Simulation summary

Calculations on a (0 1 0)-oriented surface of BaSrRh4Ge4 (C2/m) (4.2 Å film) with PBE yield a DOS within ~0.2 eV of E_F of 0.683 states/eV per atom.

With WC, we obtain for Fe3Sn (P6_3/mmc) a DOS within ~0.2 eV of E_F of 0.616 states/eV per atom, an electron spin polarization in an energy window around E_F of -4.17 % and a largest on-site spin moment of 2.323 μB. Experiment gives Fe3Sn (P63/mmc) an ordered moment of 2.27 μB (single crystal, for Fe, 2 K, SQUID saturation magnetisation per Fe).

Calculations on a (0 0 1)-oriented surface of rutile iridium dioxide (4.8 Å film) with PBE yield a DOS within ~0.2 eV of E_F of 1.078 states/eV per atom.

Calculations on a (0001)-oriented surface of hcp ruthenium metal (10.6 Å film) with PBE+SOC yield a DOS within ~0.2 eV of E_F of 1.139 states/eV per atom.

Calculations on FeCo2Ni3 (C2/m) with LDA yield a DOS within ~0.2 eV of E_F of 1.149 states/eV per atom, an electron spin polarization in an energy window around E_F of -65.80 % and a largest on-site spin moment of 2.443 μB.

With LDA, we obtain for a (1 0 0)-oriented surface of TiNiSi2 (Pmn2_1) (9.5 Å film) a DOS within ~0.2 eV of E_F of 0.470 states/eV per atom.

With WC, we obtain for the (001) surface of W3Mo2Si10 (Fmmm) (11.3 Å film) (remark: doubtful) a DOS within ~0.2 eV of E_F of 0.427 states/eV per atom.

With optB88-vdW, we obtain for a sheet of WReS4 (Cm) (1 layer) a DOS within ~0.2 eV of E_F of 0.542 states/eV per atom.

Calculations on a two-dimensional crystal of ordered Zr0.5Ti0.5Br (P3m1) (3 layers) with LDA yield a DOS within ~0.2 eV of E_F of 0.607 states/eV per atom.

With PBEsol, we obtain for ScVB2 (P21/m) a DOS within ~0.2 eV of E_F of 0.622 states/eV per atom.

Calculations on α-tin with PBE+D3(BJ) (remark: doubtful) yield a DOS within ~0.2 eV of E_F of 0.058 states/eV per atom.

With LDA (VWN), we obtain for the (111) surface of L12 AuAg3 (Pm-3m) (7.0 Å film) (remark: doubtful) a DOS within ~0.2 eV of E_F of 0.491 states/eV per atom.

Calculations on the (100) surface of CoPtGe2 (Pmn21) (7.2 Å film) with r2SCAN+rVV10 yield a DOS within ~0.2 eV of E_F of 0.673 states/eV per atom.

Calculations on a film, in (001) orientation, of palladium diarsenide (about 9 Å thick, with P for the outermost As) with PBEsol yield a DOS within ~0.2 eV of E_F of 0.277 states/eV per atom.

Calculations on Mg2Zn (P-62m) with PBE yield a DOS within ~0.2 eV of E_F of 0.366 states/eV per atom.

Calculations on a (0 0 1)-oriented surface of CaBi2 (Cmcm) (6.8 Å film) with rSCAN yield a DOS within ~0.2 eV of E_F of 0.891 states/eV per atom.